{"compound": "α-MgH₂", "system": "pressure: 1.5 GPa", "method": "HSE06", "calculated lowest direct bandgap [eV]": 5.951}
{"compound": "ordered GaAs₀.₅Sb₀.₅", "space_group": "P3m1", "system": "[112̄0] axis strained uniaxially by -1.2%", "method": "HISS", "cell volume per atom [Å3/atom]": 25}
{"compound": "HfSi₂GeSe₈", "space_group": "Cmm2", "method": "LDA", "remark": "doubtful: it includes the strain energy of another functional's geometry", "ΔH_f [eV atom⁻¹]": -0.3}
{"compound": "AlNbO4", "space_group": "Pnc2", "method": "r2SCAN", "min. optical phonon freq. at Γ (imag. as negative) [cm⁻¹]": 147.7}
{"compound": "Ba4ZnCd", "space_group": "P2/m", "method": "r2SCAN", "density ρ [g/cm^3]": 4.423, "⟨d_NN⟩ [Å]": 3.564, "mean interatomic distance between zinc and its 8 nearest neighbouring atoms [Å]": 3.565, "mean interatomic distance between cadmium and its 8 nearest neighbouring atoms [Å]": 3.565}
{"compound": "TiNb2Si2", "space_group": "P4/mbm", "method": "SCAN", "D(E) averaged from about 0.2 eV below to about 0.2 eV above E_F [states/eV per atom]": 0.258}
{"compound": "NaRbAu2", "space_group": "P4/mmm", "method": "r2SCAN", "ΔH_f [eV atom⁻¹]": -0.3}
{"compound": "Sr2Zn2In2Al3Ga", "space_group": "C2", "system": "on the lattice of Sr2Zn2In2Cd3Ga", "method": "PBEsol", "remark": "without LO-TO splitting", "highest optical phonon frequency at Γ [cm⁻¹]": 285}
{"compound": "SrGeO₂", "space_group": "Pmmn", "method": "PBEsol", "transverse acoustic velocity v_T in polycrystalline form [km/s]": 1.829, "θ_D^el [K]": 229.5}
{"compound": "Tm₂In", "space_group": "P6₃/mmc", "method": "PBEsol", "magnetization M [μ_B/atom]": 0.9}
{"compound": "Cd₂AlPO₂", "space_group": "Cmc2₁", "method": "PBEsol", "θ_D^el [K]": 280.0}
{"compound": "Ti₃STe₅", "space_group": "P3m1", "system": "in the Hf₃STe₅ lattice", "method": "rVV10", "min. optical phonon freq. at Γ (imag. as negative) [cm⁻¹]": 13.75}
{"compound": "VMn₃Ge₂C₂", "space_group": "P3m1", "method": "LDA", "D(E) averaged from about 0.2 eV below to about 0.2 eV above E_F [states/eV per atom]": 0.708, "electron spin polarization in an energy window around E_F [%]": -14.92, "largest single-site spin moment (m_max) [μB]": 1.778}
{"compound": "BaScGa", "space_group": "P4/nmm", "method": "SevenNet-l3i5 (machine-learned potential)", "remark": "doubtful: it relaxed to a cell whose proportions differ from the given one's by over 8%", "min. optical phonon freq. at Γ (imag. as negative) [cm⁻¹]": 56.23}
{"compound": "Hg₂MgSSe₂", "space_group": "P3m1", "method": "HSE06", "cell volume per atom [Å3/atom]": 27}
{"compound": "CsNa₂Sb", "space_group": "Fm3̄m", "method": "PET-OMat-S (machine-learned potential)", "isotropic aggregate V_P [km/s]": 2.599, "transverse acoustic velocity v_T in polycrystalline form [km/s]": 1.300, "θ_D^el [K]": 134.3}
{"compound": "AgTaO₃", "space_group": "C2/m", "lab value": "AgTaO3 (R3c): volume 12.10 Å³/atom (diffraction)", "method": "r2SCAN+D3(BJ)-ATM", "cell volume per atom [Å3/atom]": 14}
{"compound": "ZrRuTe", "space_group": "F-43m", "method": "RPA@r2SCAN", "ΔH_f [eV atom⁻¹]": -0.8}
{"compound": "Cu2Ga2Te3S", "space_group": "C2", "method": "r2SCAN", "remark": "without LO-TO splitting", "highest optical phonon frequency at Γ [cm⁻¹]": 301}
{"compound": "Sc₂InGaN₄", "space_group": "Cm", "method": "PET-OMat-S (machine-learned potential)", "ΔH_f [eV atom⁻¹]": -0.9}
{"compound": "Zr₂N₂O", "space_group": "I4/mmm", "method": "r2SCAN", "orientationally averaged electronic relative permittivity ε_r,∞": 5.296, "direction-averaged n(0)": 2.301, "refractive index difference n_e − n_o": -0.378}
{"compound": "rhombohedral Sb2Te3", "space_group": "R-3m", "system": "+2.4% shear strain between [11-20] and [0001]", "method": "r2SCAN+D3(BJ)", "⟨d_NN⟩ [Å]": 3.023, "smallest first-neighbour distance of antimony [Å]": 2.991, "longest Sb–neighbour distance in the first coordination sphere [Å]": 3.167}
{"compound": "BaGeN₂", "space_group": "P4/nmm", "method": "PBEsol", "cell volume per atom [Å3/atom]": 15}
{"compound": "KLuO2", "space_group": "R-3m", "method": "PBEsol", "ε_s": 14}